First-principles data

HSEsol run on trigonal Li₂UN₂ (No. 164) finished: maximum site-projected spin moment = 1.604 μB
r2SCAN+rVV10 run on Ba2MnS3 (Pnma) (remark: not the ground state) finished: maximum site-projected spin moment = 4.293 μB; vs experiment: ordered moment = 3.38 μB (orthorhombic Pnma, single crystal, for Mn, 4 K, single-crystal neutron diffraction)
r²SCAN run on Zn₂SiO₄ phase II, molybdenum substitutional on silicon, site fraction 1/6 (remark: doubtful: two programs disagree under PBEsol) finished: maximum site-projected spin moment = 1.123 μB
HSE06 run on orthorhombic Ti₂V₂GaS₈(110) (No. 44), 9.7 Å thick finished: maximum site-projected spin moment = 2.132 μB
TASK run on alpha-Na₂UO₄, nitrogen substitutional on oxygen (5-fold site), doped with 12.5% nitrogen finished: maximum site-projected spin moment = 0.466 μB
GGA-PBEsol run on orthorhombic GdSeO₃Cl(010) (No. 62), 3.5 Å thick finished: maximum site-projected spin moment = 6.819 μB
r²SCAN run on CaTi2O4-type FeCr₂O₄ finished: maximum site-projected spin moment = 3.505 μB
GGA-PBEsol run on orthorhombic SrI₂ (No. 61), tellurium substitutional on iodine (3-fold site), site fraction 1/16 (remark: doubtful: two programs disagree under PBEsol) finished: maximum site-projected spin moment = 0.626 μB
GGA-PBEsol run on tetragonal TaPO₅ (No. 129), neutral missing tantalum atom, periodic cell with 28 atoms (remark: doubtful: differences from other cells or methods may come from unequal k-meshes, smearings or other settings) finished: maximum site-projected spin moment = 1.402 μB
LDA run on NdTeCl, (001) film, roughly 8 angstroms thick finished: maximum site-projected spin moment = 3.504 μB
HISS run on monoclinic Sc₂MnNiO₆(010) (No. 14), 10.7 Å thick (remark: not the ground state) finished: maximum site-projected spin moment = 2.793 μB
HSE06 run on NiAsO4 (I41md), (110) surface, 13.2 Å film finished: maximum site-projected spin moment = 1.120 μB